| formula | symmetry | system | measured | theory | remark | result |
|---|---|---|---|---|---|---|
| rhombohedral calcium aluminum phosphide CaAl2P2 | #166 | - | - | N12-SX | - | V/N 20.9 Å³/atom |
| monoclinic hafnium tantalum titanium nitride HfTaTi2N2 | #6 | - | - | DFT-PBEsol | - | V/N 13.0 Å³/atom |
| IrCuZnSn | I-4m2 | - | - | DFT-HSE06 | - | C13 130.1 GPa; C33 255.1 GPa; C44 77.35 GPa; Voigt-Reuss-Hill Poisson ratio ν_VRH 0.323; longitudinal wave speed cL in a polycrystal 4.525 km/s; polycrystalline shear wave velocity 2.313 km/s |
| triclinic ordered InAl0.5Ga0.5BN3 | #1 | at 1.5 GPa | - | DFT-PBEsol | - | static εr 11.9 |
| CaF2 | Fm-3m | -0.75% uniaxial strain along [110] | unstrained CaF2 (fluorite, Fm-3m): thermal conductivity 9.71 W/(m K) | DFT-r2SCAN | - | wavenumber of the lowest-lying optical phonon at the Brillouin zone centre (negative if imaginary) 258.7 cm^-1; mean phonon thermal conductivity κph at a temperature of 300 K 11.12 W/m-K; orientation-averaged phonon thermal conductivity at room temperature for isotopically pure material 11.18 W/m-K |
| BaGa3Al4 | P4/mmm | - | - | vdW-DF-cx | - | V/N 21.2 Å³/atom |
| BaPtBiO6 | P312 | - | - | MS2 | doubtful: it includes the strain energy of another functional's geometry | ΔEf -1.33 eV per atom |
| Cs2CrF5 | P4/mmm | - | - | DFT-PBEsol | - | theoretical bandgap 1.40 eV |
| rhombohedral Al2AsBi | #160 | - | - | DFT-PBEsol | doubtful | c-axis component of the lattice thermal conductivity tensor at room temperature 5.014 W/m-K |
| tetragonal ordered Ge0.75Si0.25 | #115 | - | - | DFT-r2SCAN | - | V/N 22.0 Å³/atom |
| rutile germanium dioxide | #136 | - | - | DFT-HSE06 | - | wavenumber of the lowest-lying optical phonon at the Brillouin zone centre (negative if imaginary) 173.0 cm^-1 |
| ScPt2Sn | I4/mmm | - | ScPt2Sn (Fm-3m): volume 17.28 Å³/atom (diffraction) | DFT-r2SCAN | - | V/N 17.7 Å³/atom |
| rhombohedral ordered InP0.25As0.5Sb0.25 | #160 | - | - | DFT (LDA) | - | ΔEf -0.14 eV per atom |
| Mg4Zn3O7 | I4/mmm | -3% biaxial strain in the (001) plane | - | SCAN | - | theoretical minimum vertical band gap 3.514 eV |
| monoclinic AgAu5S2F4 | #12 | - | - | DFT-PBEsol | - | V/N 16.8 Å³/atom |
| rhombohedral lanthanum scandium nitride LaSc2N | #166 | - | - | DFT-HSE06 | - | ΔEf -0.90 eV per atom |
| orthorhombic WVSiGe3 | #38 | - | - | DFT-HSE06 | doubtful: it includes the strain energy of another functional's geometry | ΔEf -0.12 eV per atom |
| CuNiGe3O8 | Cm | -2.25% biaxial strain in the (100) plane, other dimensions held | - | DFT-PBEsol | doubtful: two programs disagree under PBEsol | net magnetic moment μ 0.23 μB per atom |
| tetragonal BaAlGeF | #129 | - | - | SevenNet-0 (machine-learned potential) | - | V/N 22.8 Å³/atom |
| monoclinic Sn5GeSi3C | #8 | at 1 GPa | - | optB88-vdW | - | V/N 25.6 Å³/atom |
| cubic HfRuRhIn intermetallic | #216 | - | - | SG4 | - | D(E) averaged from about 0.2 eV below to about 0.2 eV above EF 0.120 states/eV per atom; ħω_p (directional average) 2.263 eV; direction-averaged ρλ 55.87 10⁻¹⁶ Ω m² |
| rhombohedral ordered CdS0.25Se0.5Te0.25 | #160 | +1% biaxial strain in the (10-10) plane | - | DFT-r2SCAN | without LO-TO splitting | maximum zone-center phonon frequency (no LO-TO splitting) 268 cm^-1 |
| hexagonal zirconium copper germanide ZrCuGe | #194 | - | - | HISS | - | theoretical bandgap 0.00 eV |
| orthorhombic gold boride Au2B | #58 | on the lattice of Pt2B | - | DFT-HSE06 | - | theoretical bandgap 0.00 eV |